Calculated properties

CaNi3Si2 in P6/mmm, -2% biaxial strain in the (10-10) plane by r2SCAN -> length of lattice vector c 3.500 angstrom, D_calc 5.577 g/cm^3, nearest-neighbor distance averaged over all atoms 2.407 angstrom, shortest Ni–neighbor distance in the first coordination shell 2.288 angstrom, longest Ni bond length in the first coordination shell 2.612 angstrom, strain component in the direction normal to (10-10) 1.838 %
Sr2MnNbO6 in Fm-3m, started as I4/mmm by PBEsol (remark: doubtful) -> volume 11.7 A^3/atom
Fe3Al in I4/mmm by r²SCAN+SOC -> DOS near EF (about ±0.2 eV) 0.800 states/eV per atom, largest local magnetic moment (spin contribution) 2.515 μ_B, largest single-atom μ_orb (magnitude) 0.064 μ_B; vs expt.: Fe3Al (D03, Fm-3m): ordered moment = 1.46 μB (for Fe, Fe1 site)
InSbSe2 in P4/mmm by r2SCAN -> D_calc 6.317 g/cm^3, nearest-neighbor distance averaged over all atoms 2.955 angstrom, length of lattice vector a 4.189 angstrom, length of lattice vector c 5.909 angstrom, mean distance between the selenium site and the 6 closest atoms 2.960 angstrom
Ti3Au2In in P4/mmm, at 16 GPa by PBEsol -> DOS near EF (about ±0.2 eV) 1.054 states/eV per atom
FeB-type MnB by PBEsol+DMFT -> max. long-lived d moment (PM state) 1.135 μ_B, maximum instantaneous local moment of a d shell 2.172 μ_B, effective mass enhancement 2.843
MoCl3 in Pm-3m by AM05+SOC (remark: doubtful: a missing or small moment may come from starting with too little spin, or none) -> DOS near EF (about ±0.2 eV) 1.217 states/eV per atom, mean carrier speed at the Fermi energy 3.716 10⁵ m/s
C8H6N2S6 in P2_1/c, at 1.5 GPa by r²SCAN+D3(BJ)-ATM -> me* 0.53 m_0
Sc3Ga2Al2N7 in R3m by r2SCAN -> me* 0.45 m_0
CeFeGe2 in Cmcm by HISS (remark: doubtful: the average over energy may be far from the value at the Fermi level itself, and can even change the other way) -> DOS near EF (about ±0.2 eV) 0.648 states/eV per atom
Fe2P2O7 in P2_1/c by HISS -> computed band gap 5.45 eV
NaRhSe2 in R-3m by PBEsol -> ΔHf -0.68 eV atom⁻¹
HgZn4SSe4 in I-4m2 by PET-OMat-S (machine-learned potential) -> compression modulus 55 GPa
PtLi7 in Fm-3m by MACE-MPA-0 (machine-learned potential) -> min. optical phonon freq. at Γ (imag. as negative) 70.85 cm^-1
C6H14P4O4Te2 in P-1 by rVV10 -> me* 0.90 m_0
TiWCo3 in Cc by PET-OMat-S (machine-learned potential) -> min. optical phonon freq. at Γ (imag. as negative) 71.52 cm^-1
InBPAs in R3m, on the lattice of GaBPAs by r2SCAN -> DOS near EF (about ±0.2 eV) 0.167 states/eV per atom, mean carrier speed at the Fermi energy 4.094 10⁵ m/s
Ag2MgSnS4 in Ama2 by r2SCAN -> me* 0.18 m_0
Sr2CuO2ClI in I4mm by r2SCAN -> length of lattice vector a 3.993 angstrom, length of lattice vector c 18.27 angstrom, D_calc 4.939 g/cm^3, nearest-neighbor distance averaged over all atoms 2.486 angstrom
ZrNCl in P4/nmm by r2SCAN -> computed min. direct gap 2.705 eV; vs expt.: ZrNCl (R-3m): smallest direct gap = 3.4 eV (at an unstated temperature, by optical absorption)
LaAuCu2 in Cmcm by PBEsol -> volume 18.8 A^3/atom
ZrWCr4 in Pmma by PBEsol -> volume 13.6 A^3/atom
Hf2CS in P6_3/mmc, on the lattice of Hf2CSe by r2SCAN -> DOS near EF (about ±0.2 eV) 0.178 states/eV per atom, VRH shear modulus G 110.0 GPa, Hill-averaged Young's modulus 260.1 GPa, elastic modulus C11 281.5 GPa, elastic modulus C12 56.03 GPa, elastic modulus C13 65.91 GPa
MgGe2 in P4_2/mnm by LDA -> DOS near EF (about ±0.2 eV) 0.552 states/eV per atom
MnNiTe2O8 in P-3m1, on the lattice of MnNiSe2O8 by mTASK -> largest local magnetic moment (spin contribution) 4.690 μ_B
PdFeCo6 in Cmmm by PET-OMat-S (machine-learned potential) (remark: without LO-TO splitting) -> highest-frequency Γ mode without LO–TO splitting 266 cm^-1
BaCo2Si in P6_3/mmc, -2.4% biaxial strain in the (0001) plane by HSE06 -> computed band gap 0.00 eV
Rh2Al3 in Fddd by PET-OMAD-S (machine-learned potential) -> ΔHf -0.84 eV atom⁻¹
Sc2CoSiGe in C2/m by PBEsol+DMFT -> max. long-lived d moment (PM state) 0.133 μ_B, maximum instantaneous local moment of a d shell 1.386 μ_B, effective mass enhancement 1.121
cubic double perovskite Ba2BiTaO6, at 10 GPa by MVS -> mh* (harmonic average over directions) 0.341 m_0
CrHfCN in R3m by PBEsol (remark: not the ground state) -> magnetization M 0.56 Bohr magnetons per atom
Ba4BiTe2I in I4/mmm by r2SCAN -> volume 45.1 A^3/atom